First-principles data

tetragonal BScN₂ (P4̄m2) by DFT-PBE (remark: without LO-TO splitting) -> highest phonon wavenumber at q = 0 (without LO–TO splitting) 778 cm^-1
CuGaSeTe (I212121) by DFT (LDA) (remark: without LO-TO splitting) -> highest phonon wavenumber at q = 0 (without LO–TO splitting) 228 cm^-1
PbSnPCl (R3m) by PET-OMat-S (machine-learned potential) (remark: without LO-TO splitting) -> highest phonon wavenumber at q = 0 (without LO–TO splitting) 219 cm^-1
tetragonal ordered ZnS₀.₄Se₀.₂Te₀.₄ (I4̄m2) by DFT (LDA) (remark: without LO-TO splitting) -> highest phonon wavenumber at q = 0 (without LO–TO splitting) 324 cm^-1
monoclinic ordered TiSi₀.₇₅Ge₀.₂₅ (P2/m) by PET-MAD-S 1.6 (machine-learned potential) (remark: without LO-TO splitting) -> highest phonon wavenumber at q = 0 (without LO–TO splitting) 395 cm^-1
Ga2Al2PAs3 (P-4m2), +1% biaxial strain in the (001) plane by DFT (r2SCAN) (remark: without LO-TO splitting) -> highest phonon wavenumber at q = 0 (without LO–TO splitting) 420 cm^-1
orthorhombic W₃V (Cmmm), +2.4% equibiaxial strain in (010) by DFT-PBEsol (remark: without LO-TO splitting) -> highest phonon wavenumber at q = 0 (without LO–TO splitting) 251 cm^-1
tetragonal Ag₂Sc (I4/mmm), +1.5% strain along [110], no Poisson relaxation by DFT-PBE (remark: without LO-TO splitting) -> highest phonon wavenumber at q = 0 (without LO–TO splitting) 199 cm^-1
cubic barium titanate, pressurized to 4 GPa by MACE-MPA-0 (machine-learned potential) (remark: without LO-TO splitting) -> highest phonon wavenumber at q = 0 (without LO–TO splitting) 456 cm^-1; vs lab value: BaTiO3 (P4mm) at ambient pressure: highest zone-centre phonon = 519 cm⁻¹ (polycrystal, Raman)
cubic ordered Al₀.₇₅In₀.₂₅N (P4̄3m) by DFT-PBE (remark: without LO-TO splitting) -> highest phonon wavenumber at q = 0 (without LO–TO splitting) 664 cm^-1
monoclinic Fe₃OsB₄ (Pm) by PET-OMat-S (machine-learned potential) (remark: without LO-TO splitting) -> highest phonon wavenumber at q = 0 (without LO–TO splitting) 726 cm^-1
orthorhombic Ga₄CdAu (Pmn2₁) by PET-OMat-S (machine-learned potential) (remark: without LO-TO splitting) -> highest phonon wavenumber at q = 0 (without LO–TO splitting) 172 cm^-1
V2O5 (Cmmm), on the lattice of Ta2O5 by DFT-PBE (remark: without LO-TO splitting) -> highest phonon wavenumber at q = 0 (without LO–TO splitting) 534 cm^-1; vs lab value: unstrained V2O5 (Pmmn): highest zone-centre phonon = 992 cm⁻¹ (Raman spectroscopy)
Bi₂Te₂Se, nanosheet, +2.4% equibiaxial in-plane strain by DFT-PBEsol (remark: without LO-TO splitting) -> highest phonon wavenumber at q = 0 (without LO–TO splitting) 151 cm^-1
tetragonal CdCaF₄ (P4/mmm), +0.8% equibiaxial strain in (100) by PET-OMAD-S+D3(BJ) (machine-learned potential) (remark: without LO-TO splitting) -> highest phonon wavenumber at q = 0 (without LO–TO splitting) 387 cm^-1
monoclinic ZrGe₃Si₂N₈ (Pm) by MACE-MPA-0 (machine-learned potential) (remark: without LO-TO splitting) -> highest phonon wavenumber at q = 0 (without LO–TO splitting) 805 cm^-1